Calculated properties

CuFe3O6 [No. 7], element: Fe by PBEsol+U+V (U and V by linear response) => maximum local magnetic moment (PBEsol+U+V) 3.79 Bohr magnetons
Rb(HF)F·H2O [No. 7] by r²SCAN => ρ 2.82 g cm⁻³, decomposition energy (negative if stable) 34 meV atom⁻¹, cohesive energy per atom 3.56 eV/atom
TlLuSe2 [No. 166] by rev-vdW-DF2 => theoretical VBM–CBM gap 0.96 eV
ordered Sr0.5Ca0.5MgSi [No. 129] by r²SCAN => E_f -0.47 eV/atom
Eu3IBrF4 [No. 107] by r²SCAN+rVV10 => E_f -3.50 eV/atom
Mg3ZnSe4 [Pm-3m] by HSEsol => theoretical direct band gap 0.30 eV, ρ 4.81 g cm⁻³, decomposition energy (negative if stable) 84 meV atom⁻¹
Li2TiSiO5 [No. 1] by r²SCAN => V/N 10.0 Å3/atom
YPd2Ge2 [No. 139], (112) face by r²SCAN => WF 4.40 eV
ZrSF [No. 129] by GGA-PBE => net spin moment 0.15 μB/atom
Rb2NaAu3Bi2 [No. 11] by HSE06 => theoretical direct band gap 1.00 eV
ZrCo2Be [R-3m], no spin by GGA-PBE => ρ 6.83 g cm⁻³, cohesive energy per atom 5.16 eV/atom, density of states at the Fermi level 1.37 per eV per atom
LaPO4 [No. 63] by HSE06 => theoretical VBM–CBM gap 7.55 eV [expt.: LaPO4 (P21/c): optical gap 8.0 eV (host exciton creation energy near 10 K)]
Y(HCO2)3 [No. 160] by r²SCAN => V/N 9.4 Å3/atom
Mg2TeI2 [No. 72] by r²SCAN => net spin moment 0.00 μB/atom
Cr2TeO6 [No. 18] by r²SCAN+U => ρ 5.80 g cm⁻³, decomposition energy (negative if stable) 49 meV atom⁻¹
CeTiS2 [No. 164] by GGA-PBE => V/N 18.9 Å3/atom